| Crystal | Space group | Case | Theory | Remark | Result | measured |
|---|---|---|---|---|---|---|
| GeSiO4 | I-4 | - | SevenNet-0 (machine-learned potential) | - | mean atomic volume 16.1 Å³/atom | - |
| MgCdTe2 | R3m | - | SevenNet-0+D3(BJ) (machine-learned potential) | - | mean atomic volume 33.8 Å³/atom | - |
| Cd3ZnSe2Te2 | Cm, No. 8 | uniaxial [001] strain of -2% | r²SCAN | - | mean atomic volume 30.0 Å³/atom | - |
| Mo2SSe3 | P3m1 | - | PET-OMAD-S+D3(BJ) (machine-learned potential) | - | mean atomic volume 18.0 Å³/atom | - |
| SnGe4STe4 | R3m, No. 160 | - | rev-vdW-DF2 | doubtful | hole eff. mass (directional harmonic avg.) 0.180 m₀ | - |
| Li2IBr | P4/mmm | - | RPBE | - | effective mass of electrons 0.34 m₀ | - |
| Al2Se3 | Cc, No. 9 | - | GGA-PBEsol | - | hole eff. mass (directional harmonic avg.) 1.040 m₀ | - |
| CsRbGe2I6 | Pm | - | LDA | - | calculated minimum direct band gap 2.058 eV | - |
| 3C-SiC | - | - | PET-OMAD-S (machine-learned potential) | - | incompressibility 213 GPa | bulk modulus = 224 GPa (β (cubic)) |
| β-Sn3N4 | P63/m | - | optB88-vdW | - | calculated minimum direct band gap 0.169 eV | Sn3N4 (Fd-3m): band gap = 1.6 eV (powder, soft X-ray absorption and emission spectroscopy) |
| Cd2SSe | Cm, No. 8 | Cm configuration, 56% heteroatomic pairs | GGA-PBE | - | energy measured from that of the Cm ordering with an unlike-pair fraction of 44% -1.601 meV per atom | - |
| AuGaSe2 | P3m1, No. 156 | at p = 3 GPa | LDA | doubtful | mean Fermi velocity ⟨vF⟩ 2.913 10⁵ m/s | - |
| PbHgTe2 | P3m1 | - | GGA-PBE | - | mean atomic volume 42.2 Å³/atom | - |
| VNb2CN2 | P3m1, No. 156 | - | PET-MAD-S 1.6 (machine-learned potential) | - | GH 193.7 GPa; E_VRH 467.5 GPa; second-order elastic constant C11 512.2 GPa; second-order elastic constant C12 133.8 GPa; second-order elastic constant C13 99.06 GPa; second-order elastic constant C33 720.0 GPa | - |
| PtNi3Ge2Si2 | P4mm, No. 99 | -1% equibiaxial strain in (001) | GGA-PBE | - | strain perpendicular to the (001) plane 0.800 % | - |
| Cr2MnP3 | P-3m1 | on the lattice of Cr2MnAs3 | GGA-PBE | - | density of states N(E) averaged over approximately EF ± 0.4 eV 0.696 states/eV per atom; spin polarisation near the Fermi level 14.75 %; max. atomic spin moment ms 2.686 Bohr magnetons | - |